Crystal & Symmetry & Case & Theory & Remark & Result & measured \\
\hline
Cd2 Se1 Te2 Zn1 & Imm2 & - & r2SCAN & - & cell volume per atom 30.7 A^3/atom & - \\
O2 Sn1 (0001) & P3121 & film thickness 10.4 Å & PBEsol & - & electron affinity 5.58 eV & O2 Sn1 (P42/mnm): electron affinity 4.8 eV \\
ordered LiTa0.5Nb0.5O3 & R3 & neutral vacancy on the lithium sublattice (V_Li) (site 2 of 2), cell size N_atoms = 40 & PBE & - & net magnetic moment of the simulation cell (spin only) 0.998 μ_B; largest local magnetic moment (spin contribution) 0.090 μ_B & - \\
InGaAl4N6 & P3m1 & neutral N vacancy (site 1 of 6), 36-atom cell & PBE & - & mean radial displacement of the defect's first coordination shell (positive outward) -0.021 Å; maximum host-atom displacement 0.360 Å & - \\
TiMoNH & R3m & - & PET-OMat-S (machine-learned potential) & without LO-TO splitting & ω_max(Γ) 944 cm⁻¹ & - \\
B1 Ni2 (101) & I4/mcm & film thickness 4.9 Å & PBE & - & average nearest-neighbour interatomic distance 2.046 Å; film thickness t from the outermost nuclear positions 3.540 Å; smallest interatomic separation 2.044 Å & - \\
Janus SnSSe & P3m1 & 2D form, N = 2 layers & PBE+D3(BJ) & - & average nearest-neighbour interatomic distance 2.642 Å; thickness between the outermost atoms 8.999 Å; avg. interlayer spacing 5.920 Å & - \\
Ba2 O6 Ru1 Ti1 & P4/mmm & - & PBE & - & calculated density 6.581 g/cm^3; average nearest-neighbour interatomic distance 2.172 Å; unit-cell parameter a 4.019 Å; c-axis length 8.118 Å; mean bond length at the Ba site for 12-fold coordination 2.851 Å & - \\
Co1 Ni1 Si2 (001) & P21 & film thickness 8.8 Å & PBEsol & - & surface formation energy 1.54 J/m² & - \\
r-BN & R3m & 2D form, N = 2 layers & vdW-DF-cx & doubtful & electron affinity 1.57 eV & BN (cubic, F-43m): electron affinity -0.3 eV \\
Bi1 Sb3 Se3 Te3 & - & 2D form & PBE & doubtful & ionisation energy 5.51 eV & - \\
Sc2S2Se & I-4m2 & (100) surface, 3.8 Å film & PBE & - & electron affinity 4.48 eV & - \\
orthorhombic Bi2Se3 & Pnma & - & LAK & doubtful: it includes the strain energy of another functional's geometry & formation energy from the elements -0.34 eV per atom & Bi2Se3 (R-3m): formation enthalpy -0.294 eV/atom (298 K, free-energy function of solid estimated, Knudsen effusion) \\
ordered In0.75Ga0.25Te0.25Se0.75 & P3m1 & - & PBE+D3(BJ) & - & theoretical ε(lowest unoccupied) − ε(highest occupied) 0.065 eV & - \\
Pt2 Si1 (10-10) & P-62m & film thickness 16.9 Å & r²SCAN+rVV10 & - & mean density of states in a window of roughly ±0.2 eV centred on EF 0.215 states/eV per atom & - \\
NbSiC2 & R3m & (11-20) surface, 8.0 Å film & PBE & - & E_vac − EF 3.98 eV & - \\
Mo1 Nb1 S8 W2 & Pmm2 & neutral vacancy on the sulfur sublattice (V_S) (next to 1 Mo and 2 W), cell size N_atoms = 24 & GFN1-xTB (tight binding) & - & mean density of states in a window of roughly ±0.4 eV centred on EF 0.355 states/eV per atom & - \\
Ag3 Au1 & - & (111)-oriented slab, ~7 Å thick, outermost Ag replaced by Cd & PBE+D3(BJ) & - & mean density of states in a window of roughly ±0.2 eV centred on EF 0.322 states/eV per atom & - \\
ordered Mg0.25Cd0.5Zn0.25Te & I-4 & - & PBEsol & - & cell volume per atom 32.3 A^3/atom & - \\
BiCrS2Br2 & Pmm2 & sheet, 1 layer & r2SCAN & doubtful: the gap is so narrow that the bands may be crossed or inverted & theoretical band gap 0.14 eV & - \\
ordered PtGe0.5Si0.5 & P21 & - & PET-MAD-S 1.6 (machine-learned potential) & doubtful & formation energy from the elements -0.42 eV per atom & - \\
Fe1 Ge2 Pd1 Sr1 (100) & I-4m2 & film thickness 8.5 Å & PBEsol & - & E_vac − EF 3.90 eV & - \\
Li2Mg & Cmcm & (100) surface, 7.3 Å film & r2SCAN & doubtful & mean density of states in a window of roughly ±0.4 eV centred on EF 0.542 states/eV per atom & - \\
chalcopyrite MgSnAs2 (110) & - & film thickness 6.5 Å & r2SCAN & - & theoretical band gap 0.70 eV & - \\
alpha-NaFeO2-type KBiS2 & - & - & PBE & - & unit-cell parameter a 4.157 Å; c-axis length 22.36 Å; calculated density 4.647 g/cm^3; average nearest-neighbour interatomic distance 2.959 Å; smallest interatomic separation 2.871 Å & a = 4.13, c = 22.095 Å (293 K, synchrotron powder diffraction) \\
Ga1 In2 Sb3 & P3m1 & substitutional magnesium on the gallium site (Mg_Ga), substituted fraction x = 1/4 & r2SCAN & - & unit-cell parameter a 4.552 Å; c-axis length 11.17 Å; ⟨d⟩ from the doped site to its 4 NNs 2.797 Å; relative change in volume per atom 0.886 % & - \\
chalcopyrite CuInSe2 (110) & I-42d & film thickness 6.2 Å & PBE+D3(BJ) & doubtful: it includes the strain energy of another functional's geometry & surface formation energy 0.58 J/m² & - \\
Ge3 Si2 Sn1 & P3m1 & neutral antisite germanium on the tin sublattice (Ge_Sn), cell size N_atoms = 24 & r2SCAN & - & mean density of states in a window of roughly ±0.4 eV centred on EF 0.043 states/eV per atom & - \\
Co4 Cu1 (001) & Immm & film thickness 6.1 Å & r2SCAN & - & magnetic moment 1.46 μB/atom & - \\
Fe3Co & Immm & (010) surface, 4.0 Å film & r2SCAN & - & magnetic moment 2.61 μB/atom & - \\
Hf2CSn MAX phase & - & neutral vacancy on the tin sublattice (V_Sn), cell size N_atoms = 32 & PBEsol & - & mean density of states in a window of roughly ±0.4 eV centred on EF 0.419 states/eV per atom & - \\
Be12 Ti1 & C2/m & neutral vacancy on the beryllium sublattice (V_Be) (12-fold site), cell size N_atoms = 26 & PBEsol & - & mean density of states in a window of roughly ±0.4 eV centred on EF 0.226 states/eV per atom & - \\